{"formula": "Ge₃Sn₃Se₅Te", "sg": "C2/m", "xc": "PET-OMAD-S (machine-learned potential)", "average volume per atom [Å³ per atom]": 24.7}
{"formula": "Zr₃Ir₂RhAl₃", "sg": "P-62m", "xc": "PBEsol", "average volume per atom [Å³ per atom]": 16.9}
{"formula": "LaCrO3", "sg": "Imma", "xc": "r2SCAN", "average volume per atom [Å³ per atom]": 11.7, "measured": "LaCrO3 (Pnma): volume 11.71 Å³/atom (298 K, diffraction)"}
{"formula": "Mo2Ge3", "sg": "C2/m", "xc": "PET-OMat-S (machine-learned potential)", "average volume per atom [Å³ per atom]": 15.6}
{"formula": "MgHg4S5", "sg": "P3m1", "case": "P3m1 order with 20% unlike pairs", "xc": "SevenNet-0+D3(BJ) (machine-learned potential)", "average volume per atom [Å³ per atom]": 25.3}
{"formula": "YSi2", "sg": "Cmcm", "xc": "BEEF-vdW", "average volume per atom [Å³ per atom]": 20.0, "measured": "YSi2 (P6/mmm): volume 17.53 Å³/atom (diffraction)"}
{"formula": "InCuSb", "sg": "F-43m", "xc": "OFR2", "average volume per atom [Å³ per atom]": 21.7}
{"formula": "Fe6AlGe", "sg": "P-6m2", "case": "spins alternating (0001) planes", "xc": "optPBE-vdW", "average volume per atom [Å³ per atom]": 11.8}
{"formula": "rhombohedral BiAlO3", "sg": "R3c", "case": "+0.5% biaxial strain in the (11-20) plane", "xc": "r2SCAN", "average volume per atom [Å³ per atom]": 11.2}
{"formula": "Ti3Ni3PtBi4", "sg": "Cm", "xc": "PBEsol", "average volume per atom [Å³ per atom]": 20.0}
{"formula": "CH₂P₄", "sg": "P1", "xc": "r2SCAN+D3(BJ)", "average volume per atom [Å³ per atom]": 19.1}
{"formula": "Cu₂ZnSnSSe₃", "sg": "P1", "xc": "PET-MAD-S 1.6 (machine-learned potential)", "average volume per atom [Å³ per atom]": 22.3}
{"formula": "ZrTe₅", "sg": "Cmcm", "xc": "MACE-MPA-0+D3(BJ) (machine-learned potential)", "average volume per atom [Å³ per atom]": 32.8}
{"formula": "ZnO₂", "sg": "P4₂/mnm", "xc": "r2SCAN", "average volume per atom [Å³ per atom]": 10.4}
{"formula": "C₃H₃IN₂O₃", "sg": "P2₁/m", "xc": "r2SCAN+rVV10", "average volume per atom [Å³ per atom]": 12.6}
{"formula": "BaRuN₃", "sg": "Pmc2₁", "xc": "r2SCAN", "average volume per atom [Å³ per atom]": 18.3}